Computed values

LiBaScP2 [I-4m2]
functional: r2SCAN
calculated minimum direct energy gap: 1.317 eV

CaInAlTe₄ [P4/nbm]
functional: HSE06
calculated minimum direct energy gap: 1.573 eV

AuCuGa₂O₄ [P6̄m2], at 4 GPa
functional: r2SCAN
calculated minimum direct energy gap: 1.941 eV

GaSiCN [P3m1]
functional: MS2
calculated minimum direct energy gap: 3.041 eV

MgAl2O4 [Cmcm], +2.25% uniaxial strain along [100]
functional: LDA
calculated minimum direct energy gap: 5.107 eV

Al3Ga2Sb2As3 [Cm], +1% biaxial strain in the (001) plane
functional: HISS
calculated minimum direct energy gap: 1.911 eV
strain energy Es: 2.101 meV per atom
mean in-plane stress σ∥ (positive = tensile): 1.337 GPa

Cd₂HgZnTe₄ [Amm2]
functional: PBEsol0
calculated minimum direct energy gap: 1.670 eV

CsMgBeI₅ [P1]
functional: HSE06
calculated minimum direct energy gap: 4.803 eV

CaZn₃O₄ [R3m]
functional: HSE06
calculated minimum direct energy gap: 2.674 eV

Tl₂Ga₂S₃Te [P3m1], at 0.5 GPa
functional: HSE06+D3(BJ)
calculated minimum direct energy gap: 0.707 eV

Y₂PdZnO₆ [R3̄]
functional: HSE06
calculated minimum direct energy gap: 3.372 eV
directionally averaged hole effective mass (harmonic mean): 1.712 mₑ

ZnAlAsSe [R3m], under biaxial strain of -0.5% in the (0001) plane
functional: HSE06
calculated minimum direct energy gap: 2.458 eV

AgAlS₂ [Pna2₁]
functional: DD-RSH-CAM
calculated minimum direct energy gap: 4.039 eV
measured: AgAlS2 (chalcopyrite, I-42d): band gap 3.13 eV

Sr₂IrH₅ [I4mm], +3.6% uniaxial deformation along [001], cell otherwise fixed
functional: HSE06
calculated minimum direct energy gap: 1.307 eV
strain energy Es: 5.202 meV per atom
longitudinal stress in uniaxial tension (+) or compression (−): 3.266 GPa

ScGaAl₂N₄ [P4̄2m], -3% [001] uniaxial strain
functional: HSE06
calculated minimum direct energy gap: 4.682 eV

HfZrSnSe₆ [P312]
functional: r2SCAN
calculated minimum direct energy gap: 0.522 eV

zinc-blende BeS [F-43m]
functional: DD-r²SCANH
calculated minimum direct energy gap: 7.519 eV

CsYBiH [P3m1]
functional: SG4
calculated minimum direct energy gap: 1.829 eV

InAl₄AsSb₄ [R3m], +1.5% [112̄0] uniaxial strain
functional: HSE03
calculated minimum direct energy gap: 0.312 eV

Al₅P₃Sb₂ [R3m]
functional: HSE06
calculated minimum direct energy gap: 1.161 eV

La2Zn2AsSbO2 [P4mm]
functional: HSE06
calculated minimum direct energy gap: 0.899 eV

Cu₂ZnSnS₃Se [P1], +2% uniaxial deformation along [010], cell otherwise fixed
functional: r²SCANh
calculated minimum direct energy gap: 0.955 eV

BaBi₂O₄ [R3̄m]
functional: HSE12
calculated minimum direct energy gap: 3.402 eV

SiO₂ [Ibam], -3.6% [100] uniaxial strain
functional: DD-RSH-CAM
calculated minimum direct energy gap: 11.01 eV
measured: unstrained SiO2 (P42/mnm): optical gap 8.75 eV (single crystal, 290 K, optical absorption threshold)

K₂PbZrTe₄ [P2/m]
functional: LMBJ
calculated minimum direct energy gap: 0.604 eV

YFBr₂ [P6₃/mmc]
functional: B3PW91
calculated minimum direct energy gap: 5.454 eV

Pb3GeO8 [R-3]
functional: PBEsol
remark: doubtful: the gap is so narrow that the bands may be crossed or inverted
calculated minimum direct energy gap: 0.177 eV

Al₂S₂Se [Cc]
functional: HSE06
calculated minimum direct energy gap: 3.979 eV
directionally averaged hole effective mass (harmonic mean): 1.599 mₑ

ZnAl₂O₄ spinel, under biaxial strain of -3% in the (110) plane
functional: SCAN0
calculated minimum direct energy gap: 7.205 eV

CdZn₃SeTe₃ [Pmm2]
functional: B1WC
calculated minimum direct energy gap: 1.794 eV

B3 BeTe
functional: N12-SX
calculated minimum direct energy gap: 4.427 eV
measured: smallest direct gap 4.1 eV (298 K)

NaLiS [F4̄3m]
functional: rSCAN
calculated minimum direct energy gap: 3.661 eV